{"compound": "Zn5Se4Te", "space_group": "I-4m2, tetragonal", "method": "LDA", "calculated minimum direct band gap [eV]": 0.984}
{"compound": "CdSO4", "space_group": "I-4", "method": "PBEsol", "volume [Å^3/atom]": 17.8, "experimental value": "CdSO4 (Pmn21): volume 12.12 Å³/atom (diffraction)"}
{"compound": "HfVTi2Si4", "space_group": "Pmm2", "method": "PBE", "formation energy [eV atom⁻¹]": -0.44}
{"compound": "Hf3S4Se2", "space_group": "P3m1, trigonal", "method": "HSE06@PBE", "calculated minimum direct band gap [eV]": 2.327}
{"compound": "HfNbO4", "space_group": "P4/mmm, tetragonal", "method": "PBE", "volume [Å^3/atom]": 10.7}
{"compound": "K2NiF4-type strontium orthostannate", "space_group": "I4/mmm, tetragonal", "system": "under biaxial strain of +0.8% in the (110) plane", "method": "mBJ", "remark": "doubtful", "directional harmonic mean hole mass ⟨1/m_h*⟩⁻¹ [m_0]": 1.721}
{"compound": "WMoS2Se2", "space_group": "Cm, monoclinic", "system": "[001] axis strained uniaxially by +3.6%", "method": "PBE+D3(BJ)", "directional harmonic mean hole mass ⟨1/m_h*⟩⁻¹ [m_0]": 0.682, "strain energy E_s [meV atom⁻¹]": 13.57, "longitudinal stress in uniaxial tension (+) or compression (−) [GPa]": 6.511}
{"compound": "Cs2SnBr3I3", "space_group": "R3m, rhombohedral", "system": "under biaxial strain of +1% in the (11-20) plane", "method": "r²SCAN", "a [Å]": 8.218, "unit-cell edge length c [Å]": 19.85, "mass density [g/cc]": 4.345, "mean nearest-neighbour distance [Å]": 3.028, "minimum first-shell distance around Br [Å]": 2.641, "longest center-to-vertex distance in the Br coordination polyhedron [Å]": 2.644}
{"compound": "Fe2Mn3", "space_group": "I4/mmm, tetragonal", "method": "PBE", "remark": "not the ground state", "net magnetization [μB per atom]": 1.43}
{"compound": "ZrCrN2", "space_group": "P4/mmm, tetragonal", "method": "r²SCAN", "volume [Å^3/atom]": 10.9}
{"compound": "Cd3In", "space_group": "Pm-3m, cubic", "method": "SevenNet-0 (machine-learned potential)", "remark": "without LO-TO splitting", "maximum zone-center phonon frequency (no LO-TO splitting) [cm^-1]": 71}
{"compound": "NbMo2WS8", "space_group": "P-6m2, hexagonal", "method": "LDA", "volume [Å^3/atom]": 17.1}
{"compound": "HgGa2S4 (mercury thiogallate)", "space_group": "P1, triclinic", "method": "HSE06", "calculated band-gap energy [eV]": 2.16, "experimental value": "HgGa2S4 (I-4): band gap 2.79 eV (indirect)"}
{"compound": "InBNSb", "space_group": "P3m1", "system": "+2.4% biaxial strain in the (0001) plane, other dimensions held", "method": "PBEsol", "lowest ω_opt(Γ) (< 0 if imaginary) [cm^-1]": 61.69}
{"compound": "BaCaF2Cl2", "space_group": "R3m, rhombohedral", "method": "PBE+D3", "B_0 [GPa]": 46}
{"compound": "ZrTaN2", "space_group": "R-3m, rhombohedral", "system": "pressurized to 6 GPa", "method": "LDA", "DOS within ~0.2 eV of E_F [states/eV per atom]": 0.343, "average band velocity magnitude at E_F [10⁵ m/s]": 9.608}